Simulation summary

Compound  Symmetry  System  Theory  Remark  Result  experiment
ferroelectric LiNbO3  R3c  -1% biaxial strain in the (11-20) plane  r²SCAN  -  energy relative to the unstrained structure 1.698 meV atom⁻¹; average in-plane stress (tensile positive) -2.607 GPa  -
ordered Rb0.5K0.5ZnAs  P-3m1  -  HSE  -  calculated smallest valence-to-conduction band gap at the same k-point 1.169 eV  -
AgAlSe2  P-4m2  -1.2% biaxial strain in the (001) plane  mBJ+SOC  -  calculated energy band gap 1.86 eV  unstrained AgAlSe2 (I-42d): band gap = 2.55 eV
PtCoO2 delafossite  -  +3% biaxial strain in the (10-10) plane  optB88-vdW  -  atomic volume 10.9 Å3/atom  -
B2 NiMn  -  +1.6% uniaxial strain along [110]  r²SCAN  -  lowest optical phonon frequency at Γ (imaginary shown as negative) 251.9 cm-1  -
Ir5ZnAl4  P4/mmm  -  GGA-PBEsol  -  elastic constant C33 398.0 GPa; elastic constant C44 138.9 GPa; polycrystalline Poisson's ratio ν (Hill average) 0.275; polycrystalline longitudinal elastic wave velocity vl 5.446 km s⁻¹; transverse sound velocity vt of the polycrystalline aggregate 3.036 km s⁻¹; Debye temperature from elastic constants 424.4 K  -
Re3N  P-6m2  -  rMS-RPBEl  -  atomic volume 12.2 Å3/atom  -
Cu2GaAlSe4  I-4  -  PET-OMAD-S+D3(BJ) (machine-learned potential)  -  formation enthalpy -0.46 eV atom⁻¹  -
RuCd2  I4/mcm  -  GAM  -  atomic volume 20.3 Å3/atom  -
Cs2ThSnS4  P2/m  -  HSE  without LO-TO splitting  ω_max(Γ) 289 cm-1  -
SnCd3S2Se2  R3m  -  GGA-PBEsol  -  formation enthalpy -0.50 eV atom⁻¹  -
As2Se3  C2/m  +1.5% uniaxial strain along [100]  HSE06+D3(BJ)  -  atomic volume 22.5 Å3/atom  unstrained As2Se3 (C2/m): volume = 23.13 Å³/atom (diffraction)
HgSnF6  R-3  -  BLYP  -  one-third of the trace of the high-frequency dielectric tensor 2.539; static refractive index n(0) averaged over directions 1.594; optical birefringence (extraordinary minus ordinary) 0.039  -
Zr3RuPt2  P4/mmm  -  SG4  -  atomic volume 17.8 Å3/atom  -
Ni4N  Pm-3m  -  MS-B86bl  -  calculated energy band gap 0.00 eV  -
CdHgTe2  P-4m2  -  DFT-LDA  -  atomic volume 33.4 Å3/atom  -
W8Hg  I4/mmm  -  CHGNet 0.3.0 (machine-learned potential)  -  lowest optical phonon frequency at Γ (imaginary shown as negative) 48.16 cm-1  -
Sc3CoIn2  P4/mmm  -  GGA-PBEsol  -  atomic volume 19.3 Å3/atom  -
LaAlSeS  Pm  -  TPSS  doubtful  hole effective mass (harmonic mean over directions) 0.537 m₀  -
LiNbIrTl  F-43m  -  GGA-PBEsol  -  atomic volume 15.9 Å3/atom  -
VCr  Pm-3m  on the lattice of VMo  DFT-LDA  -  net spin moment 0.00 Bohr magnetons per atom  -
ZrSi5N8  F-43m  -  PET-OMat-S (machine-learned potential)  -  transverse sound velocity vt of the polycrystalline aggregate 4.946 km s⁻¹; Debye temperature from elastic constants 781.8 K  -
RuPt5  C2/m  -  HSE  without LO-TO splitting  ω_max(Γ) 203 cm-1  -
ordered Hf0.5Zr0.5Se0.5Te1.5  Cm  -  r²SCAN+D3(BJ)  -  calculated energy band gap 0.00 eV  -